Calculated properties

the scandium zirconium oxide Sc2ZrO [P63/mmc] was studied in MS2, where its average DOS within approximately ±0.4 eV of the Fermi level equals 0.885 states/eV per atom. Y2Pt4PbGe [P-6m2] (2 + 2 superlattice) was studied in r²SCAN, where its crystallographic density Dx equals 12.88 g/cm^3, its mean nearest-neighbor separation equals 2.776 Å, its lattice parameter a equals 4.481 Å, its unit-cell edge length c equals 18.35 Å, its average nearest-neighbor distance around Pb (CN = 6) equals 2.756 Å and its average nearest-neighbor distance around Ge (CN = 6) equals 2.689 Å. Within GGA-PBEsol, rocksalt InP is found to have a cell volume per atom of 20.3 A^3/atom. In experiments on InP (F-43m), the volume is 25.41 Å³/atom (diffraction). Au3CuIn [P3m1] was studied in PET-OMat-S (machine-learned potential), where its cell volume per atom equals 19.9 A^3/atom. ZrTa3Sn2 [Fmm2] was studied in r²SCAN, where its average DOS within approximately ±0.4 eV of the Fermi level equals 0.629 states/eV per atom. the copper scandium sulfide CuScS2 [I-42d] was studied in HSE, where its ΔHf equals -1.34 eV per atom. Within HSE, ordered CoSi0.5Ge0.5 [C2/m] (m/n superlattice, m = 2, n = 2) is found to have a theoretical energy band gap of 0.00 eV. Cs2SnGeCl2Br4 [Cm] (2 + 2 superlattice) was studied in DFT-LDA (remark: doubtful: the result may owe much to the strain of another method's geometry), where its theoretical energy band gap equals 0.64 eV. Within r2SCAN+D4, Rb2Al2BiAsH2 [Pm] (1 + 1 superlattice) (remark: doubtful: it includes the strain energy of another functional's geometry) is found to have a ΔHf of -0.42 eV per atom. Within MACE-MPA-0 (machine-learned potential), intermetallic Co3Cu [Imm2] is found to have a bulk modulus B of 179 GPa. A two-dimensional (2D) nanosheet of SiS2 was studied in r2SCAN+D3(BJ), where its ionization energy equals 6.75 eV. Within GGA-PBEsol, ordered NbAs0.5P0.5 [Cm] is found to have a ΔHf of -0.93 eV per atom. BaHOBr [P63mc] was studied in GGA-PBEsol, where its cell volume per atom equals 22.8 A^3/atom. the manganese iron cobalt germanide MnFeCo2Ge2 [Pmc21] (m/n superlattice, m = 1, n = 1) was studied in MACE-MPA-0 (machine-learned potential), where its arithmetic mean of the Voigt and Reuss shear moduli equals 45.18 GPa, its E_Hill equals 122.7 GPa, its maximum phonon frequency at Γ (simulation cell) equals 298.8 cm^-1, its νH equals 0.357, its polycrystalline longitudinal sound velocity equals 5.020 km/s and its speed of sound (shear waves, polycrystal) equals 2.365 km/s. Within WC, intermetallic BaAg2Al [Cmcm] is found to have an average DOS within approximately ±0.4 eV of the Fermi level of 0.612 states/eV per atom. SrCaAg2AsP [P3m1] (m/n superlattice, m = 1, n = 1) was studied in TASK, where its hole eff. mass (directional harmonic avg.) equals 0.118 mₑ. KAgBr2 [P4/mmm] (1 + 1 superlattice) was studied in PBEsol+SOC, where its electron band mass equals 0.23 mₑ. intermetallic Ta3Fe [Cmcm] was studied in r²SCAN, where its cell volume per atom equals 16.0 A^3/atom. intermetallic NbCu2 [Fd-3m] was studied in DFT-LDA (remark: doubtful: a missing or small moment may come from starting with too little spin, or none), where its average DOS within approximately ±0.4 eV of the Fermi level equals 1.308 states/eV per atom and its max. atomic spin moment ms equals 0.000 μ_B. Within GGA-PBEsol, intermetallic Nb2Ir3Ru3 [P-3m1] (m/n superlattice, m = 2, n = 2) is found to have an average DOS within approximately ±0.4 eV of the Fermi level of 0.960 states/eV per atom, an arithmetic mean of the Voigt and Reuss shear moduli of 161.6 GPa, an E_Hill of 414.5 GPa, a νH of 0.282, a polycrystalline longitudinal sound velocity of 5.902 km/s and a speed of sound (shear waves, polycrystal) of 3.250 km/s. intermetallic Ni3Sn [Pmmn] was studied in r²SCAN, where its lattice parameter a equals 4.230 Å, its unit-cell edge length b equals 5.288 Å, its unit-cell edge length c equals 4.494 Å, its crystallographic density Dx equals 9.739 g/cm^3, its mean nearest-neighbor separation equals 2.533 Å and its average nearest-neighbor distance around Ni (CN = 12) equals 2.607 Å. CdI2-type HfTe2 was studied in rVV10, where its bulk modulus B equals 29 GPa. Within PBEsol+DMFT, WPd2Au [R-3m] is found to have a maximum long-time d-shell magnetic moment in the paramagnetic phase of 0.040 μ_B, a maximum equal-time d-shell moment of 0.744 μ_B and a quasiparticle mass renormalization of 1.035. intermetallic MoWCo8Pt2 [P-4m2] (m/n superlattice, m = 1, n = 1) was studied in MVS (remark: doubtful), where its theoretical energy band gap equals 0.00 eV. NbRuCoAl [F-43m] was studied in r²SCAN, where its cell volume per atom equals 14.0 A^3/atom. Cd2SiGeN4 [P2221] (2 + 2 superlattice) was studied in DFT-LDA, where its electron band mass equals 0.22 mₑ. Within DFT-LDA, Ga2SnBi2 [I4/mmm] is found to have an average DOS within approximately ±0.4 eV of the Fermi level of 0.481 states/eV per atom. Within GGA-PBEsol, the lanthanum zinc silicide LaZnSi [I41md] is found to have an average DOS within approximately ±0.4 eV of the Fermi level of 0.648 states/eV per atom. intermetallic NbFeCo4 [F-43m] was studied in DFT-LDA, where its theoretical energy band gap equals 0.00 eV. the lanthanum lutetium oxide LaLuO3 [P2/c] (m/n superlattice, m = 2, n = 2) was studied in GGA-PBEsol, where its ΔHf equals -3.48 eV per atom. Within RPA@r2SCAN, TiAu2 [P6/mmm] is found to have a ΔHf of -0.28 eV per atom. Within GGA-PBEsol, ZrIr2Si [Cmcm] is found to have a ΔHf of -0.97 eV per atom.